DFT results

BiN9 (P-1) by DD-RSH-CAM → calculated largest E_g near the Fermi energy 3.835 eV, calculated E_LUMO − E_HOMO 3.835 eV
trigonal GeSb4Te7, carbon on the germanium site (C_Ge), 1-in-4 replacement by r²SCAN+rVV10 → energy of substitution 4.24 eV
ZnRu7Si8 (I4/mmm), close pair by PET-OMat-S (machine-learned potential) → pair binding energy (negative = bound) -0.353 eV
RuIr3 (P63/mmc), (10-11) surface, 9.6 Å film by GGA-PBEsol → mean density of states in a window of roughly ±0.2 eV centred on E_F 1.175 states/eV per atom
rhombohedral BiFeO3 (R3c) by MGGAC → largest on-site spin moment 4.058 μB; vs measured: ordered moment 4.11 μB (rhombohedrally distorted perovskite, single crystal, for Fe)
Mg4YAu5 (P4/mmm, no. 123) by SOGGA → mean density of states in a window of roughly ±0.4 eV centred on E_F 0.386 states/eV per atom
Hf3IrAu2Al3 (10-10) (P-62m, no. 189), film 5.8 angstroms in thickness by HSE (remark: doubtful: it includes the strain energy of another functional's geometry) → E_surf 2.10 J m-2
MgPdAuZn (1 1 0) (F-43m, no. 216), film 6.6 angstroms in thickness by r²SCAN → mean density of states in a window of roughly ±0.2 eV centred on E_F 0.373 states/eV per atom
Au2AgZn, (110)-oriented film, t ≈ 10 Å, outermost Ag atoms replaced with In by BEEF-vdW → E_vac − E_F 4.71 eV
Au2CuSn4 (C2/m, no. 12) by PET-OMAD-S (machine-learned potential) → Hill shear modulus 15.85 GPa, Young's modulus (Voigt–Reuss–Hill average) 44.30 GPa, Poisson's ratio ν_H in the Hill approximation 0.397, longitudinal sound velocity v_l (polycrystalline) 3.047 km/s, polycrystalline transverse sound velocity 1.257 km/s, θ_D from elastic constants 151.0 K
ordered Fe2CoSn0.5Si0.5 (P-4m2, no. 115), manganese on the iron site (Mn_Fe) (13-fold site), 1-in-16 replacement by GGA-PBEsol → mean density of states in a window of roughly ±0.4 eV centred on E_F 0.772 states/eV per atom, DOS spin polarization near E_F -13.16 %, net spin magnetization integrated over the cell 39.09 μB, largest on-site spin moment 2.777 μB
HfZrTiVTe8 (Cm, no. 8) by HSE06+D3(BJ) → net spin moment 0.14 μB per atom
BaNb7O9 (P4/mmm, no. 123), bismuth on the niobium site (Bi_Nb) (site 3 of 3), 1-in-14 replacement by r²SCAN-L (remark: doubtful: it includes the strain energy of another functional's geometry) → energy of substitution 4.82 eV
Ca2IrAuIn4 (Pm, no. 6) by LDA → mean density of states in a window of roughly ±0.4 eV centred on E_F 0.449 states/eV per atom
MoCrC2 (P-3m1, no. 164), neutral chromium-site vacancy (V_Cr) (site 2 of 2), supercell size: 32 atoms by PBEsol+DMFT → long-time d-shell moment in the paramagnet (maximum over sites) 0.324 μB, max. d-shell μ_inst 1.911 μB
AuTlS2 (1 0 0) (P4/mbm, no. 127), film 14.8 angstroms in thickness by HISS+SOC → calculated band gap 1.19 eV
Nb6FeSn (Pm-3, no. 200), aluminum on the tin site (Al_Sn), 1-in-4 replacement by GGA-PBEsol → mean density of states in a window of roughly ±0.4 eV centred on E_F 0.994 states/eV per atom
BaLa2Mn2O7 (I4/mmm, no. 139), neutral barium on the lanthanum site (Ba_La), supercell size: 24 atoms by AM05+U → mean density of states in a window of roughly ±0.4 eV centred on E_F 0.091 states/eV per atom, DOS spin polarization near E_F 99.95 %, net spin magnetization integrated over the cell 15 μB, largest on-site spin moment 3.855 μB
CuSbS2 (P-1, no. 2), cobalt on the copper site (Co_Cu) (2-fold site), 1-in-8 replacement by PBEsol+DMFT → long-time d-shell moment in the paramagnet (maximum over sites) 0.139 μB, max. d-shell μ_inst 1.281 μB
NaTi5Se8 (C2/m, no. 12), neutral selenium-site vacancy (V_Se) (site 3 of 4), supercell size: 28 atoms by HSE → mean density of states in a window of roughly ±0.4 eV centred on E_F 0.380 states/eV per atom
Mg2SnZnO4 (Pmm2, no. 25) by r²SCAN+D3(BJ) → lattice parameter a 4.151 angstrom, cell length b 6.829 angstrom, cell parameter along the c axis 3.304 angstrom
Hf3Zr3RuS (P1) by BEEF-vdW (remark: doubtful: it includes the strain energy of another functional's geometry) → energy relative to the composition-weighted average of Zr6RuS and Hf6RuS in their P-1 forms 8.640 meV atom⁻¹
LaAuAl (Imm2, no. 44) by PET-MAD-S 1.6 (machine-learned potential) → K_0 63 GPa
HfAu5 (1 0 0) (C2/m, no. 12), film 8.8 angstroms in thickness by r²SCAN → mean density of states in a window of roughly ±0.2 eV centred on E_F 0.432 states/eV per atom